Calculated properties

We ran PBEsol on rhombohedral germanium monotelluride and found that its volume is 26 Å³/atom. In the lab, GeTe (Fm-3m) shows a volume of 27.16 Å³/atom (diffraction).
When VAl4 (Im-3m, cubic) is calculated with mBEEF, the volume is 20 Å³/atom.
We ran SevenNet-0 (machine-learned potential) on LaY4AlO9 (Cm, monoclinic) and found that its shear modulus (Hill average) is 48.82 GPa, its Young's modulus (Hill average) is 127.3 GPa, its Poisson's ratio (Hill average) is 0.304, its longitudinal speed of sound in a polycrystal is 5.775 km/s, its transverse speed of sound in a polycrystal is 3.065 km/s and its elastic Debye temperature is 421.4 K.
When Ca3Ga4Si2 (C2/m) is calculated with LDA (remark: doubtful: it includes the strain energy of another functional's geometry), the formation energy is -0.6 eV/atom.
When CdRhCo2C (P4/mmm, tetragonal) is calculated with SevenNet-0 (machine-learned potential), the volume is 12 Å³/atom.
When Sr2Al2O5 (P4/mmm, tetragonal) is calculated with CHGNet 0.3.0 (machine-learned potential), the lowest optical phonon at the zone centre (negative if imaginary) is 87.88 cm⁻¹.
When Mg4Hf4Cu3AgCd4 (P-43m, cubic) is calculated with r2SCAN, the theoretical band gap is 0.0 eV.
When Ga4GeSb2Te (Fmm2, orthorhombic) (I-42m order) is calculated with GW (G0W0 from r2SCAN), the theoretical band gap is 0.8 eV.
We ran HSE06 on YCr2Si2 (I4/mmm, tetragonal) (+2% biaxial strain in the (001) plane) and found that its theoretical band gap is 0.0 eV.
When Co2NiAl (Fm-3m, cubic) is calculated with HSE06, the density of states within about 0.2 eV of the Fermi level is 0.342 states/eV per atom, the spin polarisation near the Fermi level is -22.56 % and the largest spin moment on one atom is 1.325 μB.
When ZnAs2Te (R3m, rhombohedral) is calculated with rev-vdW-DF2, the volume is 25 Å³/atom.
We ran optB88-vdW on NiAu5In4 (C2/m, monoclinic) and found that its theoretical band gap is 0.0 eV.